We ran PBEsol on tetragonal CoCuLaP2(100) [I-4m2] (3.9 Å film) and found that its calculated bandgap is 0.00 eV.
We ran PBEsol on LuCuPbSe3 [Cmcm] and found that its calculated bandgap is 0.92 eV.
We ran HSE06+D3 on a two-dimensional structure of orthorhombic Mo2S3Se [Pmc2_1] (1 layer) and found that its calculated bandgap is 2.24 eV. Experiment gives Mo2S3Se (alloy, P63/mmc) an optical gap of 1.79 eV (1 layer, photoluminescence).
When cubic ZnCuPtTa(110) [F-43m] (4.3 Å film) is calculated with PBEsol, the calculated bandgap is 0.00 eV.
When tetragonal NbAsO5(100) [P4/n] (6.6 Å film) is calculated with HSE12+SOC, the calculated bandgap is 5.00 eV.
We ran HSE06 on tetragonal RuMg3(100) [I4/mmm] (6.1 Å film) and found that its calculated bandgap is 0.00 eV.
When rhombohedral AlGa4N2P3(11-20) [R3m] (3.6 Å film) is calculated with PBEsol, the calculated bandgap is 2.29 eV.
We ran mBEEF on tetragonal In4AgZr5 [P4/mmm] and found that its calculated bandgap is 0.00 eV.
We ran HSE03 on tetragonal Pt3Rh2(001) [I4/mmm] (9.7 Å film) and found that its calculated bandgap is 0.00 eV.
When a (010)-oriented film of BiRh6Mg5 (about 13 Å thick ({110} on the underlying cubic axes), with Zn for the outermost Mg) is calculated with HSEsol, the calculated bandgap is 0.00 eV.
When monoclinic Sn2ZrS4Se2 [C2/m] is calculated with HISS, the calculated bandgap is 1.56 eV.
We ran PBE0-1/3 on monoclinic AlSr2GeP [P2_1/m] and found that its calculated bandgap is 1.86 eV.
When a (11-20)-oriented film of NiCaSi2 (about 8 Å thick (on the ordered crystal's own axes), with Ba for the outermost Ca) is calculated with HSE03+SOC, the calculated bandgap is 0.00 eV.
When the (100) surface of tetragonal BaO2 [I4/mmm] (3.8 Å film) is calculated with HSE12, the calculated bandgap is 4.12 eV.
When rhombohedral Ca3SiN3 [R-3] is calculated with HSE06, the calculated bandgap is 1.11 eV.
When tetragonal SnIn2AgSr(100) [I4mm] (9.2 Å film) is calculated with HSE06, the calculated bandgap is 0.00 eV.
When orthorhombic InAuCa(100) [Pnma] (3.6 Å film) is calculated with r²SCAN+D4, the calculated bandgap is 0.00 eV.
We ran LDA on a (110)-oriented film of Pt5Co (about 8 Å thick ({100} on the underlying cubic axes)) and found that its calculated bandgap is 0.00 eV.
When monoclinic SnWS2Se2 [Cm] is calculated with HISS, the calculated bandgap is 0.00 eV.
We ran HSE06 on triclinic Cd4Rb4O2Se3S [P1] and found that its calculated bandgap is 2.45 eV.
When tetragonal AlPt2ScCa(100) [I-4m2] (8.3 Å film) is calculated with HSEsol, the calculated bandgap is 0.00 eV.
When the (010) surface of Zr2CoNi [P21/m] (6.0 Å film) is calculated with HISS, the calculated bandgap is 0.00 eV.
When monoclinic Ga2InP2Sb [Cm] is calculated with HSE06, the calculated bandgap is 0.74 eV.
When tetragonal Al4CuCo2Ru(100) [I4/mmm] (7.9 Å film) is calculated with HSE06, the calculated bandgap is 0.00 eV.
We ran r2SCAN on rhombohedral AlCu2Ni(11-20) [R3m] (5.2 Å film) and found that its calculated bandgap is 0.00 eV.
When rhombohedral Cu4Pt3(11-20) [R3m] (6.7 Å film) is calculated with HISS, the calculated bandgap is 0.00 eV.
We ran HSE06 on the (001) surface of Mg5ZnGa6 [Immm] (19.0 Å film) and found that its calculated bandgap is 0.00 eV.
When cubic FeMnAs(110) [F-43m] (3.8 Å film) is calculated with PBEsol+DMFT, the calculated bandgap is 0.00 eV.
When a (110)-oriented film of MoP (about 8 Å thick) is calculated with HSE06, the calculated bandgap is 0.00 eV.
When the (100) surface of Be4B [P4/nmm] (10.0 Å film) is calculated with HISS, the calculated bandgap is 0.00 eV.
We ran PBEsol+DMFT on orthorhombic NiLa2S [Cmcm] and found that its calculated bandgap is 0.00 eV.
When a (110)-oriented film of AlRhFeHf (about 9 Å thick, with In for the outermost Al) is calculated with HSE06, the calculated bandgap is 0.00 eV.